Simulation summary

Ir₂Ti₂Eu in I4/mmm, no. 139 (on the lattice of CaTi2Ir2) was studied in HSE06 hybrid DFT, where its lowest optical phonon frequency at Γ (imaginary shown as negative) equals 97.68 cm-1.
Within BEEF-vdW, In₃AuAs₂Te₂ in P4̄m2, no. 115 (+6.75% shear strain between [110] and [001]) is found to have a lowest optical phonon frequency at Γ (imaginary shown as negative) of 10.39 cm-1.
BiIr₂Ti₂Sb in P4̄m2, no. 115 was studied in DFT (PBEsol) (remark: doubtful), where its ⟨ε∞⟩ equals 19.75 and its long-wavelength refractive index n∞ averaged over polarisation directions equals 4.444.
Within vdW-DF, Ta₂P₃ in P6̄m2, no. 187 (on the lattice of Mo2P3) is found to have a theoretical energy gap of 0.00 eV.
Within PET-MAD-S 1.6 (machine-learned potential), ordered AlP₀.₂As₀.₈ in Imm2, no. 44 is found to have a lowest optical phonon frequency at Γ (imaginary shown as negative) of 77.98 cm-1, a directionally averaged lattice thermal conductivity κL at 300 K of 50.51 W/m-K and an average lattice thermal conductivity of the isotopically pure crystal at 300 K of 50.51 W/m-K.
ordered Hf₀.₅Zr₀.₅Al₂ in F4̄3m, no. 216 was studied in HSE06 hybrid DFT, where its theoretical energy gap equals 0.00 eV.
Within mBEEF, RuPt3 in P4/mmm is found to have a volume of 14.3 A^3/atom.
Al₂ScYN₄ in R3m, no. 160 (-2.4% biaxial strain in the (10-10) plane, other dimensions held) was studied in HSE06 hybrid DFT, where its theoretical energy gap equals 1.12 eV.
Within DFT (PBEsol), BaSr in P63/mmc (remark: doubtful) is found to have an intrinsic resistivity at 300 K of 63.4 micro-ohm cm.
ordered CuS₀.₅Te₀.₅ in P4̄m2, no. 115 (+2.4% biaxial strain in the (100) plane) was studied in r2SCAN-L, where its volume equals 21.2 A^3/atom.
GeO2 in Fddd was studied in DFT (PBEsol), where its C44 equals 89.29 GPa, its maximum zone-centre vibrational frequency of the computational cell equals 796.1 cm-1, its polycrystalline Poisson's ratio ν (Hill average) equals 0.288, its polycrystalline longitudinal elastic wave velocity vl equals 7.401 km s⁻¹, its polycrystalline transverse sound velocity equals 4.040 km s⁻¹ and its Debye temperature from elastic wave velocities equals 612.0 K. Experiment gives GeO2 (amorphous) a Poisson's ratio of 0.192. Experiment gives GeO2 (rutile, P42/mnm) a longitudinal speed of sound of 8.56 km/s (298 K) and a transverse speed of sound of 4.85 km/s (polycrystal). Experiment gives GeO2 (tetragonal, P42/mnm) a Debye temperature of 870 K.
SnInCu₁₀ in C2/m, no. 12 was studied in BEEF-vdW, where its E_f equals 0.03 eV per atom.
Within r2SCAN meta-GGA, Mn₄Fe in I4/m, no. 87 (on the lattice of FeNi4) is found to have a total magnetic moment per atom of 0.67 μB/atom.
AgW₄ in I4/m, no. 87 was studied in HSE06 hybrid DFT, where its theoretical energy gap equals 0.00 eV.
Mg2Cd3ZnTe6 in C222 was studied in DFT (PBEsol) (remark: doubtful), where its ⟨ε∞⟩ equals 7.589, its directionally averaged lattice thermal conductivity κL at 300 K equals 4.351 W/m-K, its average lattice thermal conductivity of the isotopically pure crystal at 300 K equals 4.415 W/m-K and its long-wavelength refractive index n∞ averaged over polarisation directions equals 2.755.
VRu3 in P63/mmc was studied in r2SCAN meta-GGA, where its lowest optical phonon frequency at Γ (imaginary shown as negative) equals -90.09 cm-1.
Within SevenNet-l3i5 (machine-learned potential), Co₂MgP₂ in I4/mmm, no. 139 is found to have a C44 of 35.42 GPa, a polycrystalline Poisson's ratio ν (Hill average) of 0.360, a polycrystalline longitudinal elastic wave velocity vl of 6.406 km s⁻¹, a polycrystalline transverse sound velocity of 2.996 km s⁻¹ and a Debye temperature from elastic wave velocities of 429.3 K.
NiRh₂Mg₃ in Cmmm, no. 65 was studied in OFR2, where its average DOS within approximately ±0.2 eV of the Fermi level equals 0.476 states/eV per atom.
Within DFT (PBEsol), cubic perovskite CdCsCl₃ is found to have an E_f of -1.53 eV per atom. Measurements on CdCsCl3 (6-layer polytype, P63/mmc) find a formation enthalpy of -873 kJ/mol (powder, 298.1 K, solution calorimetry).
Within DFT (PBEsol), AuAgNa₂Te₂ in P6̄m2, no. 187 is found to have a C33 of 23.25 GPa, a C44 of 7.37 GPa, a polycrystalline Poisson's ratio ν (Hill average) of 0.335, a polycrystalline longitudinal elastic wave velocity vl of 2.784 km s⁻¹, a polycrystalline transverse sound velocity of 1.386 km s⁻¹ and a Debye temperature from elastic wave velocities of 156.5 K.
Within BEEF-vdW, GaZrHf in P6₃/mmc, no. 194 is found to have a lowest optical phonon frequency at Γ (imaginary shown as negative) of 65.72 cm-1.
Within LDA (VWN), La5Si in Cmmm is found to have an average DOS within approximately ±0.2 eV of the Fermi level of 1.329 states/eV per atom.
Ag₃Pd in Pm3̄m, no. 221 was studied in DFT-LDA, where its avg. Fermi velocity vF equals 8.886 10⁵ m/s.
RbSnAlF6 in P1 was studied in PET-MAD-S 1.6+D3(BJ) (machine-learned potential) (remark: doubtful), where its E_f equals -3.25 eV per atom.
Within HSEsol, LaNi2As2 in I4/mmm (+1.5% biaxial strain in the (001) plane) is found to have a volume of 16.7 A^3/atom.
Within r2SCAN+rVV10, inverse Heusler Mn2NiGa in F-43m is found to have an average DOS within approximately ±0.2 eV of the Fermi level of 0.943 states/eV per atom, an avg. Fermi velocity vF of 2.324 10⁵ m/s, a near-EF spin polarization of -68.71 % and a max. atomic spin moment ms of 4.023 μB.
InNi₃ in P6₃/mmc, no. 194 (+1.5% biaxial strain in the (11-20) plane) was studied in PBEsol+DMFT, where its maximum long-time d-shell magnetic moment in the paramagnetic phase equals 0.197 μB, its max. d-shell μ_inst equals 1.006 μB and its quasi-particle mass in units of the bare band mass equals 1.903.
Within PET-OMat-S (machine-learned potential), ordered GeS₀.₂₅Se₀.₇₅ in R3̄m, no. 166 is found to have a volume of 22.1 A^3/atom.
CoNi2Al3 in P-3m1 was studied in r2SCAN meta-GGA, where its E_f equals -0.60 eV per atom.
Within DFT (PBEsol), ZnMg₄S₂Se₃ in Imm2, no. 44 is found to have a volume of 23.9 A^3/atom.
Within r2SCAN meta-GGA, GaAlAg₂Zr₂ in P6̄m2, no. 187 is found to have a mass per unit volume of 7.434 g/cm^3, an average distance from each atom to its closest neighbor of 2.745 Å, a mean bond length at the Al site for 3-fold coordination of 2.599 Å and a mean bond length at the Ga site for 3-fold coordination of 2.599 Å.
Ag₂MgSiS₄ in I4̄2m, no. 121 (on the lattice of MgAg2GeS4) was studied in HSE06 hybrid DFT, where its theoretical energy gap equals 2.53 eV.